First-principles data

| formula | symmetry | system | functional | remark | result | expt. |
|---|---|---|---|---|---|---|
| Co$_7$Ge | C2/m | (111) face | r2SCAN meta-GGA | - | surface formation energy 2.1 J/m2 | - |
| TiPt6Sn | P4/mmm | - | r2SCAN meta-GGA | - | E$_f$ -0.7 eV atom⁻¹ | - |
| K3TlNbO3F3 | Amm2 | - | r2SCAN+rVV10 | - | E$_f$ -2.7 eV atom⁻¹ | - |
| MnTi2O6 | Fddd | (131) surface, on: cation | r2SCAN+U | with the H2O split | adsorption energy E$_{ads}$ of H$_2$O on a surface metal or metalloid cation -1.10 eV; relative energy of adsorption ΔE$_{ad}$(H$_2$O) − ΔE$_{ad}$(NH$_3$) at a surface metal or metalloid ion 0.40 eV | - |
| ZnGaAl2SiN5 | P21 | (100) surface | r2SCAN meta-GGA | - | surface formation energy 2.1 J/m2 | - |
| ZrBr3 | Fddd | (111) surface | r2SCAN meta-GGA | - | adsorption energy of the undissociated H$_2$O molecule with the r²SCAN meta-GGA -1.04 eV | - |
| Hf$_4$Zr$_2$N$_5$ | C2/m | - | r2SCAN meta-GGA | - | bulk elastic modulus 241 GPa | - |
| CsRbLiGaAs$_2$ | Cmce | (010) face | r2SCAN+rVV10 | - | χ (semilocal DFT) 0.22 eV; ionization potential (semilocal DFT) 1.39 eV | - |
| Pb2BeSi2O7 | P42/mnm | - | DD-r2SCANH with spin-orbit coupling | - | calculated electronic band gap 5.4 eV | - |
| TeO$_2$ (tellurium(IV) oxide) | C2/c | - | r2SCAN+rVV10 | - | mean atomic volume 15 Å^3/atom | TeO2 (P41212): volume 14.66 Å³/atom (diffraction) |
| Sr$_{24}$HfOsW$_6$N$_{32}$ | P1 | (100) face | r2SCAN meta-GGA | - | surface formation energy 0.8 J/m2 | - |
| Mg$_5$Zn$_{11}$O(OH)$_{15}$F$_{15}$ | P1 | - | HSE06 hybrid DFT | - | calculated electronic band gap 3.5 eV | - |
| LiHgBO$_3$ | P-6 | - | DD-RSH-CAM with spin-orbit coupling | - | calculated energy by which the lowest direct gap exceeds the band gap with the DD-RSH-CAM functional 0.29 eV | - |
| Li$_6$Rh$_4$Pt$_8$Ge$_3$Si$_3$ | C2/m | (100) face | r2SCAN meta-GGA | - | adsorption energy of the undissociated CO$_2$ molecule with the r²SCAN meta-GGA -0.62 eV | - |
| Nb$_3$TeS$_3$ | P6$_3$/m | - | r2SCAN+rVV10 | - | net magnetization 0.0 μB per atom | - |
| LaNb$_3$O$_9$ | Pna2$_1$ | (101) face | DFT (PBEsol) | - | surface formation energy 0.8 J/m2 | - |